First-principles data

crystal & space group & case & lab value & method & remark & result \\
\hline
hexagonal Pt5Ca & P6/mmm, No. 191 & - & - & r2SCAN & doubtful & phonon-limited resistivity along the c axis at 300 K 13.15 μΩ·cm \\
hexagonal Ag2O & - & - & - & PBEsol & - & phonon-limited resistivity along the c axis at 300 K 33.72 μΩ·cm; electron-phonon coupling constant λ 0.522; electronic mean free path at T = 300 K 3.194 nm \\
AlB2-type HfB2 & - & ε_[0001] = -2.4%, uniaxial & unstrained HfB2 (P6/mmm): resistivity 10 μΩ cm & PBEsol & doubtful & phonon-limited resistivity along the c axis at 300 K 5.521 μΩ·cm \\
Ti2CSn MAX phase & P6_3/mmc, No. 194 & ε_[0001] = +1%, uniaxial & - & PBEsol & doubtful: the result may have an error that comes from the set-up or the analysis & phonon-limited resistivity along the c axis at 300 K 25.21 μΩ·cm \\
tetragonal Ag2NbTa & P4/mmm, No. 123 & - & - & PBEsol & doubtful & phonon-limited resistivity along the c axis at 300 K 29.75 μΩ·cm; electron-phonon coupling constant λ 0.660 \\
tetragonal TiZrN2 & P4/mmm, No. 123 & superlattice, 1/1 stacking & - & PBEsol & - & phonon-limited resistivity along the c axis at 300 K 17.69 μΩ·cm; electronic mean free path at T = 300 K 3.425 nm \\
hexagonal Be & P6_3/mmc, No. 194 & ε_[0001] = -2.4%, uniaxial & unstrained Be (P63/mmc): resistivity 4.19 μΩ cm (along c, 293 K, critical evaluation of published data), electron–phonon coupling constant 0.23 (by McMillan's formula, from Tc and Debye temperature, mu* = 0.1) & PBEsol & - & phonon-limited resistivity along the c axis at 300 K 3.824 μΩ·cm; electron-phonon coupling constant λ 0.176; electronic mean free path at T = 300 K 59.49 nm \\
D022 Al3Ti & - & - & Al3Ti (I4/mmm): resistivity 20 μΩ cm (film, approximate value) & r2SCAN & doubtful & phonon-limited resistivity along the c axis at 300 K 10.09 μΩ·cm \\
CaCu5 & P6/mmm & on the lattice of CaPd5 & - & PBEsol & doubtful & phonon-limited resistivity along the c axis at 300 K 6.990 μΩ·cm \\
hcp Ca & P63/mmc & started as hcp & Ca (fcc, Fm-3m): resistivity 3.43 μΩ cm (273 K) & PBEsol & - & phonon-limited resistivity along the c axis at 300 K 7.882 μΩ·cm; electronic mean free path at T = 300 K 29.55 nm \\